Simulation summary

Calculations on Dy₃Ni₄Si₄ (Immm) with r2SCAN yield a compression modulus of 130 GPa.
With r2SCAN, we obtain for Ba₈Nb₇O₂₄ (P3m1) (remark: the magnetic order is undecided) a maximum atomic magnetic moment μ_max of 0.10 μB, a magnetization of 0.01 T and a modulus of the electron spin polarization P(EF) of 16 %.
With r2SCAN, we obtain for TaVW (Imma) a compression modulus of 244 GPa.
With HSE06, as a correction to r2SCAN+rVV10, we obtain for the (001) surface of BaSb2F12 (P-1) a HSE06 ionization potential of 12.48 eV and an electron affinity χ of the lowest-energy surface calculated with HSE06 of 4.92 eV.
With r2SCAN, we obtain for an OsAsSe(001) slab (P2₁/c) a surface formation energy of 1.2 J m⁻².
Calculations on mercury (P6/mmm) with r2SCAN yield a shear modulus μ of 3 GPa and an E of 8 GPa. When Hg (solid, R-3m) is measured, the Young's modulus is 27.4 GPa (83 K).
With the study of a defect (r2SCAN, against HSE06's band edges), we obtain for Fe on Ge's site in Be2GeSiN4 (I-4) a defect formation energy for a midgap Fermi level, minimized over the allowed atomic chemical potentials of 2.10 eV.
With r2SCAN, we obtain for La2Pt2In (P4/mbm) a volume of 25 A^3/atom.
With HSE06, we obtain for Pt2Sc2O7 (Fd-3m) a theoretical energy band gap of 3.6 eV.
Calculations on a CaHf₃N₄(10-12) slab (P6₃/mmc) with PBEsol yield a surface formation energy of 1.9 J m⁻².
With r2SCAN, we obtain for the (10-11) surface of hcp Gd (P63/mmc) a DFT-r2SCAN adsorption energy of atomic hydrogen of -1.03 eV, a DFT-r2SCAN adsorption energy of atomic nitrogen of -3.39 eV and a r2SCAN adsorption energy of H relative to that of N of 2.358 eV.
With r2SCAN, we obtain for ScRhGe (Pnma) a degree of elongation of the equilibrium particle shape of 1.06, a degree of flatness of the equilibrium particle shape of 1.1, a dominant facet family's share of the equilibrium crystal shape (ECS) area of 25 %, an area-averaged γ of the equilibrium crystal shape (ECS) of 1.604 J m⁻², a 5 nm particle formation energy of -0.840 eV per atom and a particle sphericity from the Wulff construction of 0.94.
Calculations on TiTa₂B₂ (P4/mbm) with r2SCAN yield a degree of elongation of the equilibrium particle shape of 1.03, a degree of flatness of the equilibrium particle shape of 1, a dominant facet family's share of the equilibrium crystal shape (ECS) area of 33 %, an area-averaged γ of the equilibrium crystal shape (ECS) of 3.168 J m⁻², a 5 nm particle formation energy of -0.435 eV per atom and a particle sphericity from the Wulff construction of 0.97.
Calculations on Ca₅Al₂Sb₆ (Pbam) with r2SCAN+rVV10 yield a mass per unit volume of 4.35 g/cm³, a ΔE vs. competing phases of -20 meV/atom and a cohesive energy (E_coh) of 3.66 eV per atom. In experiments on Ca5Al2Sb6 (Pbam), the density is 4.26 g/cm³ (Ca5Ga2As6 type, single crystal, directly measured density, not X-ray).
With r2SCAN, we obtain for a Nb₄AlC₂(130) slab (Cmcm) an electron work function of 4.3 eV.
With r2SCAN, we obtain for the (110) surface of Cs2ZrO3 (Cmcm) an ionization energy of 3.3 eV.
With r2SCAN+rVV10, we obtain for Hf₃V₂Ge₃ (P6₃/mcm) a ΔEf of -0.7 eV per atom.
With r2SCAN, we obtain for SrCaSn (Pnma) a shear modulus μ of 22 GPa and an E of 53 GPa.
Calculations on a Gd₄C₂Cl₅(015) slab (Immm) with r2SCAN yield a surface formation energy of 0.3 J m⁻².
With HSE06, as a correction to r2SCAN+rVV10, we obtain for an AgCuAl₂S₄(103) slab (I-42m) a HSE06 ionization potential of 6.02 eV and an electron affinity χ of the lowest-energy surface calculated with HSE06 of 3.41 eV.
Calculations on wurtz-stannite Ag₂CdSiS₄ with DD-r2SCANH with spin-orbit coupling yield a theoretical energy band gap of 2.6 eV. In the lab, it shows a band gap of 2.56 eV (powder, diffuse reflectance).
With r2SCAN, we obtain for an interstitial fluorine atom (Fᵢ) in Ta₂V₃C₄ (C2/m) a binding energy of a single interstitial F atom of 1.92 eV, a volume occupied by a single inserted F atom of 7.7 Å3 and a total magnetic moment of the cell with one extra F atom relative to the pristine cell of 0.00 μB.
Calculations on magnesium arsenate (Cmce) with r2SCAN+U yield a mass per unit volume of 4.18 g/cm³ and a ΔE vs. competing phases of 5 meV/atom.
With rev-vdW-DF2, we obtain for Zr8Mo15O60(SeO4) (Cm) a volume of 16 A^3/atom.